Simulation summary

Cd1 S4 Zn3 (space group #156), +0.75% isotropic strain within the (10-10) plane / HSE06@PBE / calculated band gap: 2.43 eV; vs experimental value: Cd0.25Zn0.75S (alloy, P63mc): band gap 3.2 eV (film, optical absorption)
antimony sulfide (space group #62), ε_[010] = -0.75%, uniaxial / PBE+D3(BJ) / volume: 23.4 Å³/atom; vs experimental value: unstrained Sb2S3 (Pnma): volume 24.30 Å³/atom (diffraction)
C2 Si1 Sn1 (space group #115), +2.4% isotropic strain within the (001) plane / PBE0 / calculated smallest direct gap: 3.438 eV
N1 Nb1 Ta1 (space group #8), +0.8% isotropic strain within the (001) plane / DFT (LDA) / density of states within about 0.2 eV of the Fermi level: 0.383 states/eV per atom
B2 CuZr, under biaxial strain of +3% in the (111) plane, other dimensions fixed / DFT (PBEsol) / density of states within about 0.2 eV of the Fermi level: 1.433 states/eV per atom / mean Fermi velocity: 2.841 10⁵ m/s / largest spin moment on one atom: 0.000 μB / energy relative to the unstrained cell: 24.78 meV/atom / mean in-plane stress, positive in tension: 7.604 GPa
Nb1 O6 Sn2 Ti1 (space group #123) / DFT (PBEsol) / formation energy: -2.19 eV/atom
YSc2N3 (space group C2/m) / DFT (r2SCAN) (remark: doubtful) / mean electron effective mass: 0.23 m_e
Al2 Mg3 N4 (space group #15) / DFT (PBE) / volume: 11.1 Å³/atom
As2 Ca1 Zn2 (space group #164) / PET-MAD-S 1.6 (machine-learned potential) / lowest optical phonon at the zone centre (negative if imaginary): 70.99 cm⁻¹
ZrGe2O6 (space group C222) / rigid-ion Morse (force field) / volume: 20.2 Å³/atom
Li2NbBiO6 (space group R3), +4.5% biaxial strain in the (0001) plane / MACE-MPA-0 (machine-learned potential) / energy relative to the unstrained cell: 32.35 meV/atom / mean in-plane stress, positive in tension: 8.684 GPa
magnesium titanate (space group #12) / MACE-MPA-0+D3(BJ) (machine-learned potential) (remark: without LO-TO splitting) / highest zone-center phonon frequency: 847 cm-1; vs experimental value: MgTiO3 (R-3): highest zone-centre phonon 714 cm⁻¹ (powder, 293 K, Raman spectroscopy)
YInAl2O6 (space group R32), -3% biaxial strain in the (0001) plane / DFT (PBE) / volume: 9.9 Å³/atom
In6AlSb7 (space group Cm) / DFT (PBE) / calculated band gap: 0.00 eV
indium antimonide (space group #186), in the GaSb lattice / B3LYP / calculated band gap: 1.59 eV; vs experimental value: unstrained InSb (zinc blende, F-43m): band gap 0.17 eV (300 K, FTIR transmittance)
Fe1 Nb1 O6 Sn2 (space group #123) / DFT (PBEsol) / volume: 12.0 Å³/atom
WMoS2Se2 (space group P3m1), -2% uniaxial strain along [11-20] / PBE+D3(BJ) / hole mass (harmonic mean over directions): 1.087 m_e / energy relative to the unstrained cell: 5.131 meV/atom / uniaxial stress, positive in tension: -4.464 GPa
Cd3 Mn2 Te5 (space group #166), ε_[11-20] = +0.75%, uniaxial / DFT (PBEsol) (remark: not the ground state) / net magnetic moment: 0.90 μB/atom
Al1 Th2 (space group #140) / DFT (PBEsol) (remark: without LO-TO splitting) / highest zone-center phonon frequency: 288 cm-1
H4 K2 Mg1 (space group #139), +3.6% isotropic strain within the (001) plane / DFT (PBEsol) / lowest optical phonon at the zone centre (negative if imaginary): 102.3 cm⁻¹ / mean electronic relative permittivity: 3.268 / long-wavelength refractive index (mean over directions): 1.808 / birefringence (extraordinary less ordinary index): -0.055
LiCrS2 (space group C2/m), +1.6% biaxial strain in the (001) plane, other dimensions held / MACE-MPA-0 (machine-learned potential) / energy relative to the unstrained cell: 5.036 meV/atom / mean in-plane stress, positive in tension: 3.104 GPa
niobium monohydride (space group #139), -0.75% isotropic strain within the (001) plane / DFT (r2SCAN) / lattice constant a: 3.184 Å / lattice constant c: 3.942 Å / density: 7.808 g/cm³ / mean distance to the nearest neighbour: 1.971 Å / shortest distance from H to its first shell of neighbours: 1.971 Å / longest distance from H to its first shell of neighbours: 1.971 Å; vs experimental value: unstrained NbH (phase not stated): density 7.6 g/cm³
F6 Ni1 Sr1 Tl1 (space group #163) / PBE+U / formation energy: -2.81 eV/atom
Ge3 Si1 (space group #115), ε_[001] = -1%, uniaxial / HSE06@PBE / calculated band gap: 0.68 eV